{"compound": "palladium monosilicide", "space_group": "No. 221", "method": "PET-OMat-S (machine-learned potential)", "bulk modulus [GPa]": 166}
{"compound": "Hf₃Si₃As₈", "space_group": "No. 5", "method": "PET-OMat-S+D3(BJ) (machine-learned potential)", "bulk modulus [GPa]": 67}
{"compound": "TlFeO₃", "space_group": "No. 167", "method": "PET-OMat-S (machine-learned potential)", "bulk modulus [GPa]": 138}
{"compound": "RbC8", "space_group": "P6/mmm", "method": "PET-MAD-S 1.6 (machine-learned potential)", "bulk modulus [GPa]": 85}
{"compound": "LaLuAl₂O₆", "space_group": "No. 164", "method": "SevenNet-0 (machine-learned potential)", "bulk modulus [GPa]": 161}
{"compound": "1T-HfS2", "space_group": "P-3m1", "method": "PBE+D3(BJ)", "bulk modulus [GPa]": 40, "experiment": "bulk modulus 31.9 GPa"}
{"compound": "Cd₂SnS₂Se", "space_group": "No. 156", "method": "PET-OMAD-S (machine-learned potential)", "bulk modulus [GPa]": 29}
{"compound": "molybdic anhydride", "space_group": "No. 221", "system": "on the lattice of OsO3", "method": "LDA", "bulk modulus [GPa]": 295}
{"compound": "Zn4Hg2SeSTe4", "space_group": "C2", "method": "Stillinger-Weber (force field)", "bulk modulus [GPa]": 58}
{"compound": "ZrSn₃S₆Se₂", "space_group": "No. 8", "method": "MACE-MPA-0 (machine-learned potential)", "bulk modulus [GPa]": 32}
{"compound": "MgAuF3", "space_group": "Pm-3m", "method": "WC", "bulk modulus [GPa]": 93}
{"compound": "spinel Lu₂CdS₄", "method": "PBEsol+D3(BJ)", "bulk modulus [GPa]": 77}
{"compound": "MoSi₄C₅", "space_group": "No. 156", "method": "MACE-MPA-0 (machine-learned potential)", "bulk modulus [GPa]": 195}
{"compound": "rock salt indium mononitride", "method": "GFN1-xTB (tight binding)", "bulk modulus [GPa]": 124, "experiment": "bulk modulus 170 GPa"}
{"compound": "platinum monosilicide", "space_group": "No. 129", "method": "r²SCAN", "bulk modulus [GPa]": 196}
{"compound": "CsSnClI2", "space_group": "Pmmm", "method": "PET-OMAD-S (machine-learned potential)", "bulk modulus [GPa]": 17}